Simulation summary

boron nitride, 2D sheet by revPBE+D3(BJ) → calculated E_gap 4.62 eV
Bi₄Se₅Te (C2/m), 2D sheet, 1 layer by HSE06@PBE → calculated E_gap 1.42 eV
CdZnSeTe (P3m1), (112̄0) slab, 8.5 Å film by HSEsol → calculated E_gap 2.38 eV
In₃NAs₂ (P3m1), (112̄0) slab, 8.0 Å film by DFT (LDA) → calculated E_gap 0.51 eV
tiemannite (mercury(II) selenide), (110) slab, 8.7 Å film by hybrid DFT (HSE06) → calculated E_gap 1.31 eV; vs experimental value: bulk HgSe (F-43m): band gap = 0.0 eV (zero-gap material)
SiGe (P-6m2) by PBE0 → calculated E_gap 1.63 eV; vs experimental value: Si0.5Ge0.5 (alloy, amorphous): optical gap = 1.43 eV (film, hydrogenated a-Si,Ge:H, about 50 at.% Ge, magnetron sputtered, Tauc plot)
BaCd2P2 (P-3m1), (11-20) surface, 8.9 Å film by HSE06@PBE → calculated E_gap 1.35 eV; vs experimental value: bulk BaCd2P2 (P-3m1): band gap = 1.51 eV (extrapolated with Varshni's formula, for 0 K, by photoluminescence)
Cd₄Te₃Se (P4̄3m) by PBE0 → calculated E_gap 1.87 eV
ZrPtGe (F4̄3m) by HSE06@PBE → calculated E_gap 1.44 eV
ferroelectric lithium metaniobate (R3c), (112̄0) slab, 7.7 Å film by HSE06@PBE → calculated E_gap 4.81 eV; vs experimental value: bulk LiNbO3 (ferroelectric, R3c): optical gap = 3.78 eV (direct, optical absorption)
MoSTe (R3m), 2D sheet, 1 layer by hybrid DFT (HSE06) → calculated E_gap 1.66 eV
KSbS₂ (C2/c), (001) slab, 8.9 Å film by HSE06@PBE → calculated E_gap 2.17 eV; vs experimental value: bulk KSbS2 (C2/c): band gap = 1.67 eV (polycrystal, 300 K, database entry flagged as not calculated)
SiSn (P6₃mc) by HSE06@PBE → calculated E_gap 0.68 eV
SnGeSb₄Se₈ (C2/m), 2D sheet, 2 layers by hybrid DFT (HSE06) → calculated E_gap 0.54 eV
2H-SnS2 (P-3m1), sheet, 1 layer by r²SCAN+D3(BJ) → calculated E_gap 1.97 eV; vs experimental value: SnS2 (P-3m1): band gap = 2.27 eV (monolayer)
TiSn3S4Te3Se (Cm) by HSEsol → calculated E_gap 0.00 eV
Bi₄TeS₅, 2D sheet by DFT (r2SCAN) → calculated E_gap 1.33 eV
HgTe (F-43m), (110) surface, 9.2 Å film by DFT (r2SCAN) → calculated E_gap 0.97 eV; vs experimental value: bulk HgTe (zincblende, F-43m): band gap = 0.0 eV (298 K, zero-gap, direct)
zuktamrurite (iron diphosphide), (010) slab, 16.9 Å film by HSEsol (remark: doubtful) → calculated E_gap 1.00 eV; vs experimental value: bulk FeP2 (C18, Pnnm): band gap = 0.4 eV
pyrite-type OsS2 (Pa-3), (001) surface, 8.5 Å film by DFT-PBE → calculated E_gap 0.47 eV; vs experimental value: bulk OsS2 (Pa-3): optical gap = 2.0 eV (298 K)
strontium hafnium oxide (Imma) by HSE06@PBE → calculated E_gap 5.77 eV; vs experimental value: SrHfO3 (cubic perovskite, Pm-3m): band gap = 6.1 eV
FeCo (P6̄m2), (112̄0) slab, 4.8 Å film by DFT-PBEsol (remark: doubtful) → calculated E_gap 0.00 eV; vs experimental value: bulk FeCo (phase not stated): band gap = 0 eV (metallic, no gap)
silver indium ditelluride (R3̄m), (112̄0) slab, 6.3 Å film by DFT-PBEsol → calculated E_gap 0.00 eV; vs experimental value: bulk AgInTe2 (I-42d): band gap = 0.96 eV
bismuth(III) iodide, 2D sheet by DFT-PBE → calculated E_gap 2.58 eV